First-principles data

* SrCuIn2Sn (I4mm): DFT-PBEsol room-temperature resistivity 13.7 uOhm cm
* tetragonal WHfGeSi₃ (P4mm, tetragonal): DFT-r2SCAN room-temperature resistivity 18.8 uOhm cm
* YRh (P63/mmc): DFT-PBEsol room-temperature resistivity 17.5 uOhm cm
* orthorhombic CuAu₅ (Pmmm, orthorhombic): DFT-PBEsol room-temperature resistivity 2.8 uOhm cm
* monoclinic Zr₆C₃N₂ (C2/m, monoclinic): DFT-r2SCAN room-temperature resistivity 23.0 uOhm cm
* Cu, +2% strain applied along the [001] axis: DFT-r2SCAN room-temperature resistivity 1.7 uOhm cm; vs lab value: unstrained Cu (Fm-3m): resistivity = 1.72 μΩ cm (bulk)
* hexagonal SnCuZr (P6₃mc, hexagonal): DFT-PBEsol room-temperature resistivity 46.7 uOhm cm
* rhombohedral InAg₂ (R3m, rhombohedral): DFT-r2SCAN room-temperature resistivity 7.6 uOhm cm
* tetragonal AlTa₄ (I4/m, tetragonal): DFT-PBEsol room-temperature resistivity 64.2 uOhm cm
* tetragonal PdCoP (P4/nmm, tetragonal): DFT-PBEsol room-temperature resistivity 23.6 uOhm cm
* WNi3 (P63/mmc): DFT-r2SCAN room-temperature resistivity 39.9 uOhm cm
* V4AlC2P (P-6m2): DFT-r2SCAN room-temperature resistivity 19.6 uOhm cm
* hexagonal Al₃Cu₂Ca (P6/mmm, hexagonal): DFT-r2SCAN room-temperature resistivity 8.7 uOhm cm
* ZrWN (P31m), on the lattice of TiWN: DFT-PBEsol room-temperature resistivity 21.0 uOhm cm
* WP (P-6m2): DFT-r2SCAN room-temperature resistivity 10.3 uOhm cm; vs lab value: WP (orthorhombic MnP-type (B31), Pnma): resistivity = 40 μΩ cm (single crystal, 295 K, four-probe resistivity)
* hexagonal GaTa₄C₂As (P6̄m2, hexagonal): DFT-PBEsol room-temperature resistivity 17.9 uOhm cm
* tetragonal WTa₅ (P4/mmm, tetragonal): DFT-r2SCAN room-temperature resistivity 14.4 uOhm cm
* trigonal W₄Mo₅ (P3̄m1, trigonal): DFT-r2SCAN room-temperature resistivity 6.3 uOhm cm
* tetragonal RuHfTi₄ (P4/mmm, tetragonal): DFT-PBEsol room-temperature resistivity 39.5 uOhm cm
* CaCu (Cmcm), on the lattice of SrCu: DFT-r2SCAN room-temperature resistivity 11.6 uOhm cm
* rhombohedral Zr₂CO (R3̄m, rhombohedral), under 2 GPa: DFT-r2SCAN room-temperature resistivity 16.5 uOhm cm
* CoNiCuAl3 (P3m1), -1.6% biaxial strain in the (11-20) plane: DFT-r2SCAN room-temperature resistivity 8.0 uOhm cm
* GaAlNAs (P2221): DFT-PBEsol room-temperature resistivity 66.9 uOhm cm
* orthorhombic PtIrLa (Imma, orthorhombic): DFT-r2SCAN room-temperature resistivity 43.0 uOhm cm
* hexagonal In₃CuRh₂Mg₃ (P6̄2m, hexagonal): DFT-PBEsol room-temperature resistivity 18.1 uOhm cm
* orthorhombic Zn₂V₆C (Immm, orthorhombic), cell parameters taken from V₆Al₂C: DFT-PBEsol (remark: doubtful) room-temperature resistivity 69.9 uOhm cm
* NiAs-type NbS (P6₃/mmc, hexagonal), initial structure: NiAs type: DFT-PBEsol (remark: doubtful) room-temperature resistivity 34.2 uOhm cm
* TaV3In2C2 (P3m1): DFT-PBEsol room-temperature resistivity 25.9 uOhm cm
* orthorhombic ZnNiMg (Imma, orthorhombic): DFT-r2SCAN room-temperature resistivity 8.0 uOhm cm
* Rh2ZnGe (P4/mmm): DFT-PBEsol room-temperature resistivity 16.1 uOhm cm
* cubic Rh₃Pt (Pm3̄m, cubic): DFT-r2SCAN room-temperature resistivity 5.9 uOhm cm
* tetragonal SnMg₄Sb (P4/mmm, tetragonal): DFT-PBEsol room-temperature resistivity 24.4 uOhm cm